Calculated properties

## Lu2HgSe2S2 (R-3m)
HSE06 results
calculated minimum direct band gap: 2.41 eV
calculated E$_g$ (with SOC): 1.93 eV

## Li4CaO (P4/nmm), (110) surface
r2SCAN results
surface energy per unit area: 0.51 J m⁻²

## Sr$_4$Ag$_3$As$_4$ (P6$_3$/mmc)
PBEsol results
density: 5.75 g cm⁻³
energy above the convex hull of competing phases: 38 meV per atom
N(E$_F$): 0.34 per eV per atom

## Ga4Se3S (P63mc)
r2SCAN+rVV10 results
E$_f$: -0.69 eV atom⁻¹

## Ta$_2$CS (P3m1)
r2SCAN results
density: 10.99 g cm⁻³
cohesive energy per atom: 7.43 eV atom⁻¹
N(E$_F$): 0.206 per eV per atom

## Li$_4$Ir$_7$As$_6$ (110) surface (Im$\bar{3}$m)
r2SCAN results
surface energy per unit area: 1.55 J m⁻²

## Ru$_2$Si (P$\bar{6}$2m)
r2SCAN results
remark: the magnetic order is undecided
maximum local moment m$_{max}$: 0.13 Bohr magnetons
J$_s$: 0.04 T
absolute value of the spin polarization at E$_F$: 19 %
energy change from FM to the most stable non-FM ordering: 1 meV per magnetic atom

## V$_2$WRe$_4$Al (I4/mmm)
r2SCAN results
E$_f$: -0.33 eV atom⁻¹

## KNbO$_2$ (0001) surface (P$\bar{6}$m2)
r2SCAN results
remark: may be polar
surface energy per unit area: 2.00 J m⁻²

## SrO2 (I4/mmm)
r2SCAN0 results
calculated minimum direct band gap: 5.63 eV
density: 4.84 g cm⁻³
energy above the convex hull of competing phases: -83 meV per atom
experimental value: density = 4.78 g/cm³

## TlSbSi$_2$S$_6$ (C2/c)
DD-RSH-CAM with spin-orbit coupling results
calculated minimum direct energy gap less the fundamental gap with the dielectric-dependent range-separated hybrid DD-RSH-CAM: 0.04 eV

## WSi$_2$N$_4$ (P6$_3$/mmc)
r2SCANh results
calculated band gap E$_g$: 2.59 eV

## Mg$_2$Pd$_5$Te (Pbam)
r2SCAN results
G: 30 GPa
modulus of elasticity: 84 GPa

## BaMg$_2$Al$_2$N$_4$ (P4/m)
r2SCAN results
cell volume per atom: 12.8 A^3/atom

## Ir$_2$Be$_2$Zn (P4/mbm)
r2SCAN results
cell volume per atom: 11.3 A^3/atom

## ScAl$_7$N$_8$ (Cm)
r2SCAN results
G: 109 GPa
modulus of elasticity: 276 GPa

## Ge7Si9 (P1)
r2SCAN results
K$_0$: 86 GPa

## molybdenum disilicide (Cccm), without spin polarization
r2SCAN results
cell volume per atom: 13.3 A^3/atom
experimental value: MoSi2 (I4/mmm): volume = 13.42 Å³/atom (diffraction)

## Pd$_4$Pt$_2$Au$_3$Bi (Imm2)
r2SCAN+rVV10 results
K$_0$: 181 GPa

## Li$_7$Ag$_2$As$_3$ (P6$_3$/m)
r2SCAN+rVV10 results
magnetization M: 0.00 μB per atom

## Be$_3$BPON$_4$ (P2$_1$)
HSE06 results
calculated band gap E$_g$: 7.10 eV

## Ta$_6$B$_4$C$_5$ (C2/m), rich: C
PBEsol results
surface energy γ of the lowest-energy face in its most stable termination at the carbon-rich limit: 1.65 J m⁻²
work function Φ for the most stable facet and termination at the C-rich limit: 6.37 eV

## MgPt$_2$Zn (100) surface (I4/mmm)
r2SCAN results
surface energy per unit area: 1.69 J m⁻²

## TaPd$_6$Al (P6$_3$/mmc)
r2SCAN results
K$_0$: 209 GPa

## CdInCl$_3$ (Pnma)
r2SCAN+rVV10 results
density: 4.31 g cm⁻³
energy above the convex hull of competing phases: -9 meV per atom
cohesive energy per atom: 2.85 eV atom⁻¹

## CsPt$_4$Ga$_3$ (P4/mmm)
r2SCAN+rVV10 results
E$_f$: -0.47 eV atom⁻¹

## B20 RhSi (P213)
r2SCAN results
density: 8.48 g cm⁻³
energy above the convex hull of competing phases: 39 meV per atom
cohesive energy per atom: 5.86 eV atom⁻¹
N(E$_F$): 0.12 per eV per atom
experimental value: density = 8.513 g/cm³ (cubic)

## Ag$_{14}$Sb$_{12}$O$_{37}$ (Imm2)
r2SCAN results
calculated band gap E$_g$: 0.00 eV

## Sc$_5$O$_7$ (C2/m)
r2SCAN results
N(E$_F$): 0.117 per eV per atom

## LiCuZnTe$_2$ (P3m1), hydrogen interstitial
the study of a defect (r2SCAN+rVV10, against HSE06's band edges) results
defect formation energy for a midgap Fermi level, minimized over the allowed atomic chemical potentials: 1.52 eV

## Th$_4$Ge$_3$Bi (100) surface (Pm$\bar{3}$m)
r2SCAN results
remark: on the ThGe side of (100), N next to Th, H to Ge and Th
kinetic barrier to dissociation of surface-bound NH$_3$ with the r2SCAN meta-GGA: 0.88 eV
TS energy for NH$_3$ bond scission calculated with the r2SCAN meta-GGA: -0.16 eV
r²SCAN co-adsorption energy of adjacent NH$_3$ fragments: -0.87 eV

## Sr$_3$TeS$_2$ (P$\bar{3}$m1)
r2SCAN+rVV10 results
density: 4.16 g cm⁻³
energy above the convex hull of competing phases: 37 meV per atom
cohesive energy per atom: 4.72 eV atom⁻¹